Simulation summary

B2 Ba1 O7 Sb2 [R32]
functional: r2SCAN, of the electrons alone, at long wavelengths
refractive index anisotropy (Δn): 0.259
refractive index (RI): 1.989

Ge1 O8 Ti3 [P2/m]
functional: HSE06, of the electrons alone, at long wavelengths
refractive index anisotropy (Δn): 0.249
refractive index (RI): 2.326

Be1 Cu2 Ge1 S4 [I$\bar{4}$]
functional: HSE06, of the electrons alone, at long wavelengths
refractive index anisotropy (Δn): 0.013
refractive index (RI): 2.547

O4 Y2 [C2/m]
functional: r2SCANh, of the electrons alone, at long wavelengths
refractive index anisotropy (Δn): 0.122
refractive index (RI): 1.924

SrCu2O2 [I41/amd]
functional: HSE06, of the electrons alone, at long wavelengths
refractive index anisotropy (Δn): 0.039
refractive index (RI): 2.171

In3 S6 Sc1 [R3]
functional: r2SCAN, of the electrons alone, at long wavelengths
refractive index anisotropy (Δn): 0.021
refractive index (RI): 2.784

rutile germanium dioxide [P4$_2$/mnm]
functional: r2SCAN, of the electrons alone, at long wavelengths
refractive index anisotropy (Δn): 0.082
refractive index (RI): 2.008
experiment: refractive index = 2.05 (tetragonal, rutile); GeO2 (hexagonal, P3121): size of the birefringence = 0.04

yttrium dititanate [P2$_1$/c]
functional: r2SCAN, of the electrons alone, at long wavelengths
refractive index anisotropy (Δn): 0.029
refractive index (RI): 1.975
experiment: Y2Ti2O7 (Fd-3m): refractive index = 2.34 (quoted bulk value)

ordered Hg$_{0.5}$Cd$_{0.5}$Te [R3m]
functional: HSEsol, of the electrons alone, at long wavelengths
refractive index anisotropy (Δn): 0.067
refractive index (RI): 3.102

CaFe2O4-type strontium yttrium oxide
functional: r2SCAN, of the electrons alone, at long wavelengths
refractive index anisotropy (Δn): 0.048
refractive index (RI): 1.963

Br6 Cu1 Er1 Li2 [C2]
functional: r2SCAN, of the electrons alone, at long wavelengths
refractive index anisotropy (Δn): 0.090
refractive index (RI): 1.893

triclinic copper tungstate [P$\bar{1}$]
functional: HSE06, on the structure from r2SCAN+U, of the electrons alone, at long wavelengths
refractive index anisotropy (Δn): 0.264
refractive index (RI): 2.208

Mn2 O8 Te3 [C2/c]
functional: HSE06, on the structure from r2SCAN+U, of the electrons alone, at long wavelengths
refractive index anisotropy (Δn): 0.210
refractive index (RI): 1.936

orthorhombic aluminum molybdate
functional: HSE06, of the electrons alone, at long wavelengths
refractive index anisotropy (Δn): 0.019
refractive index (RI): 1.699

Cr1 O6 Y2 [I$\bar{4}$2m]
functional: r2SCAN+U, of the electrons alone, at long wavelengths
refractive index anisotropy (Δn): 0.025
refractive index (RI): 2.014

stannite Cu2ZnSiS4 [I-42m]
functional: r2SCANh, of the electrons alone, at long wavelengths
refractive index anisotropy (Δn): 0.062
refractive index (RI): 2.489